Crystal  Space group  System  observed  Functional  Remark  Electron effective mass [electron masses]
AlBN2  P3m1  (0001) biaxial strain, ε∥ = +2%, ε⊥ = 0  -  DFT (PBE)  doubtful  0.47
Mg2CdCaSe4  Cm  +1% biaxial strain in the (001) plane  -  DFT (PBEsol)  -  0.18
AlB3N4  P3m1  +1% biaxial strain in the (11-20) plane  -  r²SCAN+D4  -  0.75
MgZnSn2O6  R3  -  -  DFT (PBEsol)  -  0.24
H2CdGeO4  Pm  -  -  revPBE  -  0.26
SrCaZr2O6  P4mm  -  -  DFT (r2SCAN)  doubtful  0.65
TiGe3O8  C2/m  (010) biaxial strain, ε∥ = +2%, ε⊥ = 0  -  DFT (PBEsol)  -  1.12
Sr3Hf2SnO9  P4/mmm  -  -  DFT (r2SCAN)  -  0.44
ScGa2AlO6  Cm  -  -  DFT (PBE)  -  0.34
Mg2GeTiO6  P4/mmm  -  -  DFT (PBEsol)  -  0.34
KBiTi2O6  P4/mmm  -  -  mBJ  -  0.92
Sr2InVO6  Fm-3m  -  -  DFT (r2SCAN)  -  2.30
GaN  -  biaxially strained by +1.5% in the (0001) plane  unstrained GaN (wurtzite, P63mc): electron mass 0.2 m_e  DFT (PBE)  -  0.14
BaTiO2S  Pm  -  -  DFT (PBE)  doubtful  1.04
MgZn3O4  Cm  ε_[001] = +0.5%, uniaxial  -  DFT (PBE)  -  0.21
Ge4S2SeTe  Pm  -  -  rev-vdW-DF2  doubtful  0.50